compound; space group; case; method; result; observed
hexagonal Ag3Ca3Sb2P; P-62m; -; PBEsol, quasi-harmonic to first order; "mean linear thermal expansion at 300 K by PBEsol 19.2 10⁻⁶/K; mean Grüneisen parameter at 300 K by PBEsol 2.00"; -
rhombohedral BeZn3Te4; R3m; -; r2SCAN+rVV10; "density 5.56 g/cm³; energy above competing phases 20 meV/atom; cohesive energy 2.86 eV/atom"; -
monoclinic Bi2BrF7; Cm; -; r2SCAN+rVV10; "field gradient Vzz at Br 148.87 10²¹ V/m²; asymmetry η of the gradient at Br 0.01; quadrupole resonance frequency of ⁷⁹Br 555.6 MHz; quadrupole coupling of ⁷⁹Br 1111.3 MHz"; -
MgTeCl6; P-31m; -; r2SCAN+rVV10; formation energy -1.33 eV/atom; -
Rb3H2(OH); Cmc21; -; the Bethe-Salpeter equation (on r2SCAN's bands); "binding energy of the lowest singlet exciton by the Bethe-Salpeter equation 1.199 eV; height of the first bright exciton above the lowest singlet 65 meV; separation of the lowest singlet from the first that isn't dark 65 meV; total oscillator strength of the first bright exciton 2.05 per nm³; best-polarised oscillator strength of the first bright exciton 6.2 per nm³; height of the lowest singlet exciton above the lowest triplet 430.5 meV"; -
rhombohedral CaBaN; R3m; -; r2SCAN; volume 29.1 Å³/atom; -
KZnSb; P-6m2; -; r2SCAN+rVV10; volume 30.8 Å³/atom; KZnSb (P63/mmc): volume = 31.24 Å³/atom (diffraction)
triclinic Zr5Ge3B; P-1; -; r2SCAN; magnetic moment 0.00 μB/atom; -
cubic SnNb12GeSb2; Fm-3; -; r2SCAN with the coupling to phonons; Sommerfeld coefficient γ in r2SCAN 110.61 mJ/(mol K²); -
tetragonal AgNdSb2; P4/nmm; wavelength: 633, thickness: 10; r2SCAN+rVV10, from the optical spectrum; plasma energy of the free electrons 4.59 eV; -
hexagonal Zn4PdCa; P-6m2; -; PBEsol; magnetic moment 0.00 μB/atom; -
ullmannite-type PdSbS; -; -; phonons alone in PBEsol, at 300 K; mean free path of electrons at 300 K 9.0 nm; -